DFT results

We ran r2SCAN+rVV10 on CuVCl3 [P-6c2] and found that its formation energy is -1.3 eV atom⁻¹.

When hexagonal RuThP [P-6m2] is calculated with r2SCAN+rVV10, the formation energy is -1.1 eV atom⁻¹.

When monoclinic CrCuF<sub>5</sub> [C2/c] is calculated with r2SCAN+U, the formation energy is -2.5 eV atom⁻¹.

We ran r2SCAN+rVV10 on monoclinic Rb<sub>7</sub>Br<sub>9</sub> [P2/m] and found that its formation energy is -1.7 eV atom⁻¹.

We ran r²SCAN on hexagonal Co<sub>2</sub>Sc [P6<sub>3</sub>/mmc] and found that its formation energy is -0.3 eV atom⁻¹. Experimentally, Co2Sc (Fd-3m) has a formation enthalpy of -97.5 kJ/mol (give or take 0.022, by direct synthesis calorimetry).

When tetragonal Mn<sub>2</sub>KHS<sub>2</sub> [P4/mmm] is calculated with r²SCAN, the formation energy is -0.9 eV atom⁻¹.

We ran r2SCAN+U+rVV10 on triclinic MnFeO<sub>4</sub>H<sub>2</sub> [P1] and found that its formation energy is -1.6 eV atom⁻¹.

When LuHfNbO6 [C2/c] is calculated with PBE, the formation energy is -3.1 eV atom⁻¹.

We ran PBE on C14 Be<sub>2</sub>W [P6<sub>3</sub>/mmc] and found that its formation energy is -0.3 eV atom⁻¹.

When tetragonal Mn<sub>2</sub>Li<sub>2</sub>OS<sub>2</sub> [I4/mmm] is calculated with r2SCAN+rVV10, the formation energy is -1.4 eV atom⁻¹.

When tetragonal V<sub>2</sub>Cr<sub>2</sub>N<sub>5</sub> [I4/mmm] is calculated with r²SCAN, the formation energy is -0.8 eV atom⁻¹.

When triclinic K<sub>2</sub>RbAs<sub>7</sub> [P-1] is calculated with r2SCAN+rVV10, the formation energy is -0.4 eV atom⁻¹.

When triclinic TaI<sub>3</sub>Br<sub>2</sub> [P-1] is calculated with r2SCAN+rVV10, the formation energy is -0.7 eV atom⁻¹.

We ran r2SCAN+rVV10 on trigonal gold(I) iodide (AuI) [P-31m] and found that its formation energy is 0.0 eV atom⁻¹. In the lab, AuI (P42/ncm) shows a formation enthalpy of 0 eV/atom (298 K).

When orthorhombic AuGd [Cmcm] is calculated with r²SCAN, the formation energy is -0.9 eV atom⁻¹.

We ran r2SCAN+D4 on monoclinic LuOHCl<sub>2</sub> [C2/m] and found that its formation energy is -2.4 eV atom⁻¹.

When monoclinic Au<sub>7</sub>Ag<sub>2</sub>K<sub>3</sub>Se<sub>6</sub> [C2/m] is calculated with HSE06, the formation energy is -0.5 eV atom⁻¹.

When KAlGeO4 [Cc] is calculated with PBE, the formation energy is -2.2 eV atom⁻¹.

When orthorhombic lutetium tantalate (LuTaO<sub>4</sub>) [P2<sub>1</sub>2<sub>1</sub>2] is calculated with r²SCAN, the formation energy is -3.4 eV atom⁻¹.

When monoclinic MoV<sub>2</sub>O<sub>8</sub> [C2] (no spin) is calculated with r²SCAN, the formation energy is -2.3 eV atom⁻¹.

We ran PBE on tetragonal Bi<sub>4</sub>RuBr<sub>2</sub> [I4/m] and found that its formation energy is -0.3 eV atom⁻¹.

When GdU2O5F [P-3m1] is calculated with r²SCAN, the formation energy is -3.8 eV atom⁻¹.

We ran PBEsol on trigonal Ni<sub>9</sub>Ta<sub>2</sub>Mg [P-3m1] and found that its formation energy is -0.3 eV atom⁻¹.

We ran PBE on tetragonal MoMg<sub>2</sub>O<sub>4</sub>Br<sub>2</sub> [P4<sub>2</sub>/mmc] and found that its formation energy is -2.0 eV atom⁻¹.